GGA-PBEsol gives Fe5Ir [Cmmm, orthorhombic] a calculated band gap of 0.0 eV.

HISS predicts that a (10-10)-oriented slab of Ca2Cu3 (~11 Å thick, outermost Ca replaced by Sr) has a calculated band gap of 0.0 eV.

vdW-DF3-opt2 gives a (11-20)-oriented surface of TiWN2 [P3m1, trigonal] (t_film = 7.6 Å) a calculated band gap of 0.0 eV.

vdW-DF2 predicts that a (110)-oriented slab of Ba2SrZn (~8 Å thick, outermost Ba replaced by La) has a calculated band gap of 0.0 eV.

r²SCAN gives Ti2MoNi [P4/mmm, tetragonal] a calculated band gap of 0.0 eV.

HSE03 gives the (100) surface of Mg5In [Amm2] (6.5 Å film) a calculated band gap of 0.0 eV.

HSEsol+SOC predicts that an isolated sheet of BiSe2 [C2/m, monoclinic] (1-layer) has a calculated band gap of 1.3 eV.

BEEF-vdW predicts that a (11-20)-oriented surface of Cd2Zn3S2Se3 [R3m, rhombohedral] (t_film = 4.0 Å) has a calculated band gap of 2.2 eV.

SG4 gives Pd8Au3 [C2/m, monoclinic] a calculated band gap of 0.0 eV.

HSEsol gives a (001)-oriented surface of Cs2PuO2Cl4 [C2/m, monoclinic] (t_film = 5.9 Å) a calculated band gap of 2.9 eV.

r²SCAN gives the (100) surface of MgHg2Se3 [Imm2] (6.5 Å film) a calculated band gap of 1.6 eV.

SG4 predicts that the (11-20) surface of Ir [R-3m] (10.8 Å film) has a calculated band gap of 0.0 eV. Experiment gives bulk Ir (Fm-3m) a band gap of 0 eV (a metal, no gap).